Calculated properties

Fe5Pd2PtNi2 [P4mm]; DFT-PBEsol; formation energy from the elements: -0.04 eV/atom
Sb2Hf2O7 [#227]; SevenNet-0 (machine-learned potential); formation energy from the elements: -2.38 eV/atom
AgCu2Co2 [R3m]; EAM (force field); lowest Γ-point phonon frequency excluding acoustic modes (imaginary reported as negative): 48.84 1/cm
Hf2CaPbO6 [#121]; optB86b-vdW; harmonic average of the effective mass of holes over crystal directions: 1.367 mₑ
ordered Mg0.5Zn0.5Se [#160]; PW91; harmonic average of the effective mass of holes over crystal directions: 0.324 mₑ
NbW2TiSi4 [#25]; revTPSS; DOS within ~0.2 eV of E_F: 0.458 states/eV per atom
Ga2BAs3 [#156], at 1.5 GPa; DFT-PBE; V/N: 20.0 Å3/atom
HfTaN2 [#44], on the lattice of TaNbN2; DFT-PBE; average nearest-neighbor distance: 2.217 Å; mean Hf-site bond distance (CN = 6): 2.243 Å
LuB3O6 [C2]; MACE-MPA-0 (machine-learned potential); V/N: 12.6 Å3/atom
PtCeSi2 [#63]; DFT-PBE; net spin moment: 0.10 μ_B/atom
Si3N4 [#220], on the lattice of Ge3N4; DFT-PBE (remark: without LO-TO splitting); highest phonon wavenumber at q = 0 (without LO–TO splitting): 715 1/cm [experiment: unstrained Si3N4 (P63/m): highest zone-centre phonon 1047 cm⁻¹ (Raman)]
B1 LiH; DFT-PBEsol (remark: without LO-TO splitting); highest phonon wavenumber at q = 0 (without LO–TO splitting): 622 1/cm [experiment: highest zone-centre phonon 590.4 cm⁻¹ (zone-centre TO phonon)]
CrMnPGe [Cm], -3% uniaxial strain along [100]; MACE-MPA-0 (machine-learned potential) (remark: doubtful: it relaxed to a cell whose proportions differ from the given one's by over 8%); V/N: 12.7 Å3/atom
Na3LiBr4 [P-43m]; PW91 (remark: doubtful); harmonic average of the effective mass of holes over crystal directions: 1.808 mₑ
Pd2CoRuSi8 [#10], at 2.5 GPa; revTPSS; DOS within ~0.4 eV of E_F: 0.281 states/eV per atom
Li5Sb [#155]; DFT-PBE; lowest Γ-point phonon frequency excluding acoustic modes (imaginary reported as negative): 118.5 1/cm
MnPS3 [C2/m], -3% biaxial strain in the (001) plane; rev-vdW-DF2; V/N: 19.0 Å3/atom
ordered KSn0.5Ge0.5Cl3 [#6]; SevenNet-0 (machine-learned potential); V/N: 32.9 Å3/atom
CuCo8NbTi2 [#25], +1% biaxial strain in the (001) plane; DFT-r2SCAN; V/N: 11.9 Å3/atom
InGa2P2As [P3m1], at 4 GPa; DFT-r2SCAN; lowest Γ-point phonon frequency excluding acoustic modes (imaginary reported as negative): 47.92 1/cm
Co2ZnGe [#225]; PW91; calculated bandgap energy: 0.00 eV
SnTiS4 [#82], +3% uniaxial strain along [001]; DFT (LDA); lattice constant a: 5.199 Å; c: 10.49 Å; ρ: 3.452 g/cm3; average nearest-neighbor distance: 2.275 Å; shortest S–X distance (X in the first shell): 2.249 Å; longest S–X distance (X = first-shell neighbor): 2.406 Å
MgCd2S2Se [#156]; PET-OMat-S (machine-learned potential); C44: 14.65 GPa
Nb4Ta2AsP5 [#44], +0.75% biaxial strain in the (001) plane; DFT-PBEsol; lattice constant a: 3.352 Å; cell length b: 3.367 Å; c: 33.80 Å; ρ: 8.387 g/cm3; average nearest-neighbor distance: 2.526 Å; shortest Nb–X distance (X in the first shell): 2.512 Å